Computed values

With PBEsol, we obtain for a neutral v_Ga center (site 3 of 4) in Ga₂AlAs₂Sb (P1) (24 atoms per supercell) a calculated E_gap (HOMO-LUMO) of 0.000 eV. With PET-MAD-S 1.6+D3(BJ) (machine-learned potential), we obtain for NaLiNb₂O₆ (R3) a mean atomic volume of 11.2 Å^3/atom. As measured, bulk GaAs (sphalerite, F-43m) has a band gap of 1.43 eV (at Γ). With HSE06@PBE, we obtain for the (110) surface of zinc-blende GaAs (F-43m) (16.1 Å film) a calculated VBM–CBM gap of 1.48 eV. Calculations on Fe₆Co₄NiPd (I4/mmm) with PW91 (remark: doubtful: it includes the strain energy of another functional's geometry) yield an enthalpy of mixing ΔH_mix from the P4/mmm end members Fe₃Co₂Ni and Fe₃Co₂Pd of 16.19 meV per atom. Calculations on a (010) film of Cu2Al3 (about 9 Å thick ({331} on the underlying cubic axes), with Mg for the outermost Al) with PBE yield a calculated VBM–CBM gap of 0.00 eV. Calculations on MoW2O9 (Cmmm) with r2SCAN yield a mean atomic volume of 14.9 Å^3/atom. In experiments on Li3Sb (α, Na3As type, P63/mmc), the ionisation energy is 3.9 eV (photoemissive threshold). With TPSS, we obtain for cubic Li₃Sb (110) (film thickness 13.9 Å) an ionization potential of 3.90 eV. Calculations on a neutral Cu vacancy in Y2InCu (P4/mmm) (32-atom cell, from the pure elements) with r2SCAN+SOC (remark: doubtful: it includes the strain energy of another functional's geometry) yield an E_form of 0.72 eV. In the lab, Co (P63/mmc) shows a plasma energy of 3.97 eV (Drude fit by eye to infrared optical constants) and a product of resistivity and mean free path of 12.2 10⁻¹⁶ Ω m² (film, by Fuchs' model, Fuchs-Sondheimer fit of resistivity against thickness). In the lab, Co (cubic close-packed (fcc), nanocrystalline, Fm-3m) shows an ordered moment of 1.8 μB (film, 21.6 nm, for Co, 300 K, SQUID magnetometry). With LDA, we obtain for face-centered cubic Co a DOS near E_F (about ±0.4 eV) of 1.297 states/eV per atom, an electron spin polarization in an energy window around E_F of -39.75 %, a largest local spin magnetic moment μ_spin of 1.565 μ_B, a Drude plasma energy ħω_p averaged over directions of 7.455 eV and a product of resistivity and electron mean free path, averaged over directions of 4.388 10⁻¹⁶ Ω m². With PW91, we obtain for a (112̄0) surface slab of TiS (approx. thickness 11 Å, Te instead of the outermost S) a vacuum work function of 3.71 eV. With PBEsol, we obtain for MgFeF₄ (Cmmm) an E_f of -2.70 eV/atom. Calculations on a neutral v_Al center in C15 ScAl₂ (24 atoms per supercell) with PBEsol (remark: doubtful) yield a DOS near E_F (about ±0.4 eV) of 0.706 states/eV per atom.